How well do first-principles methods describe Cr(N2H5)2(SO4)2 (P-1)?

Volume: measured: 8.71 Å³/atom (100 K, diffraction) | calculated: r²SCAN+rVV10 8.51 Å³/atom